Q: What does PBEsol give for AgCuAl2Se4 (space group I-42m, tetragonal) (remark: doubtful)?
A: The static dielectric constant κ is 10.5.

Task: estimate the r²SCAN+D3(BJ) result for YGaTe3 (space group Cmc21, orthorhombic).
Answer: volume per atom 34.0 A^3/atom

Q: What does PBEsol give for In3BP4 (space group Pmm2, orthorhombic) (remark: without LO-TO splitting)?
A: The highest-frequency Γ mode without LO–TO splitting is 649 1/cm.

Q: What does r2SCAN give for LaAuAs (space group P63/mmc, hexagonal)?
A: The heat of formation is -1.11 eV/atom.

Q: What does HSE06 give for Rb3TeF (space group Pm-3m, cubic) ((001) plane strained biaxially by +3%) (remark: without LO-TO splitting)?
A: The highest-frequency Γ mode without LO–TO splitting is 194 1/cm.

Q: What does PBEsol give for vanadium digermanide (space group I4/mmm, tetragonal)?
A: The bulk modulus is 147 GPa.

Q: What does r2SCAN give for CuInBi (space group P63mc, hexagonal) (remark: without LO-TO splitting)?
A: The highest-frequency Γ mode without LO–TO splitting is 151 1/cm.

Q: What does HSE06 give for Rh3PdGa2 (space group P-3m1, trigonal)?
A: The lowest zone-centre optic mode frequency (negative when imaginary) is 113.9 1/cm.

Q: What does HSE06 give for Hf2Co (space group P-3m1, trigonal) (at the lattice parameters of Hf2Ru)?
A: The lowest zone-centre optic mode frequency (negative when imaginary) is -126.5 1/cm.

Task: estimate the r2SCAN result for niobium(II) oxide (space group Pm-3m, cubic) (-0.5% [111] uniaxial strain) (remark: without LO-TO splitting).
Answer: highest-frequency Γ mode without LO–TO splitting 497 1/cm

Task: estimate the r2SCAN result for MgSc2Zn (space group Cmmm, orthorhombic).
Answer: volume per atom 21.0 A^3/atom

Task: estimate the r2SCAN result for Cd2Zn2S3Se (space group Cmm2) (+3.6% uniaxial strain along [010]).
Answer: volume per atom 23.4 A^3/atom

Q: What does r2SCAN give for BaSr2CaTe4 (space group P2/m, monoclinic) ((100) plane strained biaxially by -0.5%)?
A: The longest Te–X distance (X = first-shell neighbor) is 3.419 Å and the relative change in the (100) interplanar spacing is 0.439 %.

Task: estimate the r2SCAN result for SrCaNb2B8 (space group Immm, orthorhombic).
Answer: heat of formation -0.50 eV/atom

Task: estimate the HISS result for NbNiIrPt (space group Pmmm, orthorhombic).
Answer: volume per atom 14.0 A^3/atom

Q: What does HSE06 give for Rb2NaZnF6 (space group Fm-3m, cubic)?
A: The lowest zone-centre optic mode frequency (negative when imaginary) is -444.9 1/cm.

Task: estimate the TASK result for InGaAl2P2Sb2 (space group P2, monoclinic) (+2.4% (001) biaxial strain, out-of-plane dimension fixed).
Answer: calculated band-gap energy 0.99 eV

Q: What does r2SCAN give for CsGaF4 (space group P4/mmm)?
A: The CBM effective mass is 0.52 m_0.

Task: estimate the G0W0+BSE result for orthorhombic LaYO3 (space group Pnma) (+1.2% biaxial strain in the (001) plane) (remark: doubtful).
Answer: exciton binding energy (lowest direct state) 0.704 eV, lowest bright exciton energy 6.695 eV and real part of the complex refractive index at 589 nm with excitonic effects 2.012

Task: estimate the HSE03 result for TaWAu8 (space group Cmmm, orthorhombic).
Answer: calculated band-gap energy 0.00 eV

Q: What does HLE16 give for RbAgSe (space group P63/mmc, hexagonal)?
A: The CBM effective mass is 0.22 m_0.

Task: estimate the PET-OMAD-S (machine-learned potential) result for V3MoSi2 (space group Cmmm, orthorhombic).
Answer: volume per atom 13.1 A^3/atom

Task: estimate the LDA result for Si3C (space group P63mc, hexagonal).
Answer: volume per atom 14.4 A^3/atom

Q: What does HSEsol give for BaPd2Si (space group R-3m)?
A: The calculated band-gap energy is 0.00 eV.

Q: What does PBEsol give for alpha-Ga2O3 (space group R-3c)?
A: The GH is 94.88 GPa, the Young's modulus E in the Hill approximation is 248.7 GPa, the energy relative to the C2/m phase is 8.68 meV atom⁻¹, the Hill-averaged Poisson ratio is 0.310 and the longitudinal wave velocity of the polycrystalline aggregate is 7.348 km/s.
Experimentally, Ga2O3 (R-3c) has a Young's modulus of 283.4 GPa (film, (0001) face, nanoindentation). Experimentally, Ga2O3 (β, C2/m) has a shear modulus of 88 GPa (single crystal) and a Poisson's ratio of 0.295 (single crystal).

Task: estimate the PBEsol result for TaTi3Sb2P2 (space group P3m1, trigonal).
Answer: volume per atom 17.6 A^3/atom

Task: estimate the r2SCAN result for Lu2Ni2Ga (space group Immm).
Answer: N(E) within ~0.2 eV of EF 0.548 states/eV per atom, GH 44.33 GPa, Young's modulus E in the Hill approximation 117.2 GPa, Hill-averaged Poisson ratio 0.322, longitudinal wave velocity of the polycrystalline aggregate 4.039 km/s and polycrystalline transverse sound velocity 2.069 km/s

Q: What does PET-OMat-S (machine-learned potential) give for W3VC2Si2 (space group P3m1)?
A: The GH is 105.5 GPa, the Young's modulus E in the Hill approximation is 274.3 GPa, the elastic constant C11 is 330.1 GPa, the elastic constant C12 is 152.5 GPa, the elastic constant C13 is 188.4 GPa and the elastic constant C33 is 351.8 GPa.

Task: estimate the mBEEF result for Bi2O2ClI (space group P4mm, tetragonal).
Answer: volume per atom 23.5 A^3/atom

Task: estimate the PBEsol result for CaIn2SnO6 (space group R3, rhombohedral).
Answer: elastic constant C13 97.61 GPa, elastic constant C33 200.4 GPa, elastic constant C44 60.05 GPa, Hill-averaged Poisson ratio 0.322, longitudinal wave velocity of the polycrystalline aggregate 6.097 km/s and polycrystalline transverse sound velocity 3.127 km/s

Q: What does r2SCAN give for AlB2PAs2 (space group Imm2) (at 10 GPa)?
A: The lowest zone-centre optic mode frequency (negative when imaginary) is 147.4 1/cm, the lattice thermal conductivity (κxx + κyy + κzz)/3 at 300 K is 131.7 W m⁻¹ K⁻¹ and the average κL at 300 K (isotopically pure) is 133.0 W m⁻¹ K⁻¹.

Q: What does PET-OMAD-S (machine-learned potential) give for YPd2Si2 (space group I4/mmm, tetragonal)?
A: The bulk modulus is 134 GPa.